When HfRhGe (P-62m) is measured, a = 6.591, c = 3.882 Å (X-ray powder diffraction). According to r²SCAN, HfRhGe (P-62m) has a lattice constant a of 6.569 Å, a lattice constant c of 3.913 Å, a density of 12.06 g/cm³, a mean distance to the nearest neighbour of 2.603 Å, a shortest distance from Ge to its first shell of neighbours of 2.516 Å and a longest distance from Ge to its first shell of neighbours of 2.798 Å.
According to PBEsol, LaTa3O9 (C2/m) (-1% uniaxial strain along [010]) has a lattice constant a of 16.72 Å, a lattice constant b of 5.486 Å, a lattice constant c of 9.704 Å, a density of 7.536 g/cm³, a mean distance to the nearest neighbour of 1.998 Å and a shortest distance from O to its first shell of neighbours of 1.891 Å.
According to PBEsol, LuScSi2O7 (C2) (biaxial ε_∥ = +1.5%, (001) plane) has a lattice constant a of 6.694 Å, a lattice constant b of 8.746 Å, a lattice constant c of 4.636 Å, a density of 4.865 g/cm³, a mean distance to the nearest neighbour of 1.731 Å and a shortest distance from Si to its first shell of neighbours of 1.637 Å.
According to PBE, VMnB3 (Cmcm) has a lattice constant a of 3.023 Å, a lattice constant b of 17.89 Å and a lattice constant c of 2.973 Å.
At the PBE+U level, Y2CrSbO7 (Imma) shows a lattice constant a of 7.250 Å, a lattice constant b of 7.333 Å and a lattice constant c of 10.26 Å.
At the PBEsol level, ordered Si0.5Ge0.2Sn0.3 (R3m) (at 3 GPa) shows a lattice constant a of 4.021 Å, a lattice constant c of 50.10 Å, a density of 4.557 g/cm³, a mean distance to the nearest neighbour of 2.429 Å, a shortest distance from Ge to its first shell of neighbours of 2.422 Å and a longest distance from Ge to its first shell of neighbours of 2.609 Å.
According to PBEsol, Co2Ni3Si10 (Immm) (uniaxial strain ε = +2.4% along [010]) has a lattice constant a of 3.746 Å, a lattice constant b of 5.463 Å, a lattice constant c of 18.72 Å, a density of 4.984 g/cm³, a mean distance to the nearest neighbour of 2.303 Å and a shortest distance from Si to its first shell of neighbours of 2.289 Å.
According to PBE, ordered Ge0.5Si0.5O2 (P21212) (at 4 GPa) has a lattice constant a of 4.220 Å, a lattice constant b of 4.677 Å, a lattice constant c of 5.238 Å, a density of 5.290 g/cm³, a mean distance to the nearest neighbour of 1.819 Å and a shortest distance from Si to its first shell of neighbours of 1.791 Å.
At the PBE level, Mn2FeNi (P4/mmm) shows a lattice constant a of 2.875 Å, a lattice constant c of 11.44 Å, a density of 7.884 g/cm³, a mean distance to the nearest neighbour of 2.474 Å, a shortest distance from Ni to its first shell of neighbours of 2.510 Å and a longest distance from Ni to its first shell of neighbours of 2.514 Å.
At the PBE level, Sc3InN4 (R-3m) shows a lattice constant a of 3.235 Å, a lattice constant c of 31.39 Å, a density of 5.354 g/cm³, a mean distance to the nearest neighbour of 2.266 Å, a shortest distance from N to its first shell of neighbours of 2.246 Å and a longest distance from N to its first shell of neighbours of 2.327 Å.
When Fe3Ga (Pm-3m) is measured, a = 3.679 Å (diffraction). According to PBE, L12 Fe3Ga (Pm-3m) has a lattice constant a of 3.656 Å, a density of 8.062 g/cm³, a mean distance to the nearest neighbour of 2.585 Å, a shortest distance from Ga to its first shell of neighbours of 2.585 Å and a longest distance from Ga to its first shell of neighbours of 2.585 Å.
According to PBE, Lu2Mn17C3 (R-3m) has a lattice constant a of 8.494 Å and a lattice constant c of 12.49 Å.
Experimentally, TiAl3 (I4/mmm) has a = 3.83, c = 8.57 Å (D022) and a density of 3.369 g/cm³ (D0_22). According to PBEsol, D022 TiAl3 has a lattice constant a of 3.816 Å, a lattice constant c of 8.556 Å, a density of 3.434 g/cm³, a mean distance to the nearest neighbour of 2.698 Å, a shortest distance from Ti to its first shell of neighbours of 2.698 Å and a longest distance from Ti to its first shell of neighbours of 2.866 Å.
Experimentally, TaNO (baddeleyite (monoclinic), P21/c) has a = 4.967, b = 5.035, c = 5.183 Å (300 K, powder XRD, on the paper's own axes). At the PBE level, beta-TaNO (uniaxial strain ε = -3.6% along [001]) shows a lattice constant a of 5.031 Å, a lattice constant b of 5.118 Å, a lattice constant c of 5.034 Å, a density of 10.96 g/cm³, a mean distance to the nearest neighbour of 2.043 Å and a shortest distance from N to its first shell of neighbours of 2.059 Å.
As measured, unstrained ZrRuSi (Fe2P type, P-62m) has a = 6.684, c = 3.672 Å (298 K). According to r²SCAN, ZrRuSi (P-62m) (+1% biaxial strain in the (11-20) plane) has a lattice constant a of 6.718 Å, a lattice constant c of 3.734 Å, a density of 7.589 g/cm³, a mean distance to the nearest neighbour of 2.585 Å, a shortest distance from Zr to its first shell of neighbours of 2.741 Å and a longest distance from Zr to its first shell of neighbours of 3.075 Å.
According to r²SCAN, Cd3ZnS3Se (Pm) (uniaxial strain ε = +1.5% along [010]) has a lattice constant a of 6.697 Å, a lattice constant b of 4.181 Å, a lattice constant c of 7.094 Å, a density of 4.830 g/cm³, a mean distance to the nearest neighbour of 2.458 Å and a shortest distance from Cd to its first shell of neighbours of 2.536 Å.
In experiments on AuCuSn2 (P-3m1), a = 4.26, c = 5.269 Å (single crystal, X-ray diffraction). According to PBEsol, AuCuSn2 (P-3m1) has a lattice constant a of 4.231 Å, a lattice constant c of 5.234 Å, a density of 10.19 g/cm³, a mean distance to the nearest neighbour of 2.667 Å, a shortest distance from Sn to its first shell of neighbours of 2.718 Å and a longest distance from Sn to its first shell of neighbours of 2.828 Å.
At the PBEsol level, MoSeO4 (P2/m) shows a lattice constant a of 4.610 Å, a lattice constant b of 3.235 Å, a lattice constant c of 4.614 Å, a density of 5.766 g/cm³, a mean distance to the nearest neighbour of 1.982 Å and a β of the conventional cell of 90.35 °.
Experimentally, NbTe2 (P-3m1) has a = 3.66 Å (nanostructure). Experimentally, unstrained NbTe2 (C2/m) has a density of 7.6 g/cm³. According to PBE+D3(BJ), 1T-NbTe2 (P-3m1) (biaxial ε_∥ = +1.5%, (0001) plane) has a lattice constant a of 3.689 Å, a lattice constant c of 6.514 Å, a density of 7.530 g/cm³, a mean distance to the nearest neighbour of 2.798 Å, a shortest distance from Nb to its first shell of neighbours of 2.798 Å and a longest distance from Nb to its first shell of neighbours of 2.798 Å.
According to PBE, Y6Ni2Ga (Immm) has a lattice constant a of 9.310 Å, a lattice constant b of 9.621 Å and a lattice constant c of 9.957 Å.
At the PBEsol level, FeNiBi2 (Cmmm) shows a lattice constant a of 5.393 Å, a lattice constant b of 9.780 Å, a lattice constant c of 8.896 Å, a density of 11.31 g/cm³, a mean distance to the nearest neighbour of 2.703 Å and a shortest distance from Ni to its first shell of neighbours of 2.697 Å.
According to PBEsol, ordered Hf0.5Zr0.5N (P-6m2) (biaxial ε_∥ = -3%, (0001) plane) has a lattice constant a of 3.048 Å, a lattice constant c of 5.503 Å, a density of 11.17 g/cm³, a mean distance to the nearest neighbour of 2.226 Å, a shortest distance from Zr to its first shell of neighbours of 2.248 Å and a longest distance from Zr to its first shell of neighbours of 2.248 Å.
According to PBE, TiNb2TaC4 (P2/m) (biaxial ε_∥ = +1.2%, (100) plane) has a lattice constant a of 5.409 Å, a lattice constant b of 3.181 Å, a lattice constant c of 5.516 Å, a density of 8.605 g/cm³, a mean distance to the nearest neighbour of 2.226 Å and a shortest distance from Ti to its first shell of neighbours of 2.216 Å.
At the r²SCAN level, ordered Cd0.2Mg0.8O (I-4m2) (biaxial ε_∥ = +1.6%, (001) plane) shows a lattice constant a of 3.339 Å, a lattice constant c of 22.83 Å, a density of 3.779 g/cm³, a mean distance to the nearest neighbour of 2.002 Å, a shortest distance from Mg to its first shell of neighbours of 1.975 Å and a longest distance from Mg to its first shell of neighbours of 1.987 Å.
According to LDA, DyY (P-6m2) (uniaxial strain ε = +2.4% along [0001]) has a lattice constant a of 3.461 Å, a lattice constant c of 5.633 Å, a density of 7.146 g/cm³, a mean distance to the nearest neighbour of 3.453 Å, a shortest distance from Dy to its first shell of neighbours of 3.453 Å and a longest distance from Dy to its first shell of neighbours of 3.461 Å.
According to PBE, Sr3Mn4Al4 (I-43m) has a lattice constant a of 7.914 Å.
At the PBEsol level, La2GaAlO6 (P4/mmm) (at 2.5 GPa) shows a lattice constant a of 3.806 Å, a lattice constant c of 7.613 Å, a density of 7.084 g/cm³, a mean distance to the nearest neighbour of 2.042 Å, a shortest distance from La to its first shell of neighbours of 2.678 Å and a longest distance from La to its first shell of neighbours of 2.706 Å.
At the PBE level, Zr5C2N3 (R-3m) shows a lattice constant a of 3.287 Å, a lattice constant c of 40.18 Å, a density of 6.920 g/cm³, a mean distance to the nearest neighbour of 2.309 Å, a shortest distance from N to its first shell of neighbours of 2.293 Å and a longest distance from N to its first shell of neighbours of 2.353 Å.
At the PBEsol level, CdHg4S5 (R3m) shows a lattice constant a of 4.150 Å, a lattice constant c of 50.74 Å, a density of 7.077 g/cm³, a mean distance to the nearest neighbour of 2.538 Å, a shortest distance from S to its first shell of neighbours of 2.527 Å and a longest distance from S to its first shell of neighbours of 2.547 Å.
At the PBEsol level, Co4GeSi3 (R3) (+1.5% uniaxial strain along [0001]) shows a lattice constant a of 6.245 Å, a lattice constant c of 7.848 Å, a density of 7.380 g/cm³, a mean distance to the nearest neighbour of 2.319 Å, a shortest distance from Ge to its first shell of neighbours of 2.371 Å and a longest distance from Ge to its first shell of neighbours of 2.763 Å.
Experimentally, Hg2SO4 (P2/c) has a = 6.28, b = 4.427, c = 8.367 Å (X-ray diffraction, on the paper's own axes). At the r2SCAN+D3(BJ) level, Hg2SO4 (P2/c) (biaxial ε_∥ = -1%, (001) plane) shows a lattice constant a of 6.272 Å, a lattice constant b of 4.350 Å, a lattice constant c of 8.476 Å, a density of 7.150 g/cm³, a mean distance to the nearest neighbour of 1.684 Å and a shortest distance from O to its first shell of neighbours of 1.456 Å.
Experiment gives InSb (F-43m) a density of 5.78 g/cm³ (300 K). Experiment gives InSb (P63mc) a = 4.571, c = 7.522 Å (nanostructure, X-ray diffraction). At the PBE level, wurtzite InSb shows a lattice constant a of 4.661 Å, a lattice constant c of 7.670 Å, a density of 5.444 g/cm³, a mean distance to the nearest neighbour of 2.859 Å, a shortest distance from Sb to its first shell of neighbours of 2.859 Å and a longest distance from Sb to its first shell of neighbours of 2.869 Å.